Mn₅SiC (Cmcm, #63) was studied in r²SCAN, where its magnetization M equals 0.76 μB per atom. In experiments on Mn5SiC (Cmc21), the net moment is 0.3 μB/atom (at 3 K, by magnetisation measurements, on a powder).
Within r²SCAN+U, Cs₃Ni₂Cl₇ (Cmmm, #65) is found to have a crystal density of 3.53 g/cm3 and a decomposition energy (negative if stable) of 24 meV/atom.